| crystal | space group | case | experiment | method | remark | result |
|---|---|---|---|---|---|---|
| ScAl3O6 | R3 | - | - | vdW-DF | - | me* 2.84 m₀ |
| B2 AlRu | Pm-3m | on the lattice of TiRu | unstrained AlRu (Pm-3m): Poisson's ratio 0.28 (polycrystal, experimental column of Table 8) | PBE | - | C44 95.39 GPa; νH 0.259; longitudinal acoustic velocity (polycrystalline average) 5.936 km s⁻¹; isotropic aggregate VS 3.383 km s⁻¹; Debye characteristic temperature from elastic data 458.1 K |
| TiZrCN | P4/mmm | - | - | revTPSS | - | DOS near EF (about ±0.2 eV) 0.321 states/eV per atom; Fermi-surface average of vF 6.271 10⁵ m/s |
| Co10BGe6 | P-31m | - | - | PBE | - | calculated E_CBM − E_VBM over the mesh k-points only (may exceed the true Eg, taken as 0 if below 0.1 eV) 0.00 eV |
| smithsonite (ZnCO3) | - | at 20 GPa | - | PBE | - | directionally averaged hole effective mass (harmonic mean) 1.590 m₀ |
| LaLuY2O6 | Pm | - | - | HSE06@PBE | - | calculated Eg (direct) 5.843 eV |
| Li2VNbO6 | R3 | - | - | PBE | doubtful | me* 2.51 m₀ |
| NbW2CN2 | P-6m2 | +1.2% uniaxial strain along [0001] | - | LDA | - | length of lattice vector a 2.880 Å; lattice parameter c 8.572 Å; volumetric mass density 13.50 g/cm3; average nearest-neighbor distance 2.183 Å; shortest Nb nearest-neighbour distance 2.224 Å; longest Nb–neighbour distance in the first coordination sphere 2.224 Å |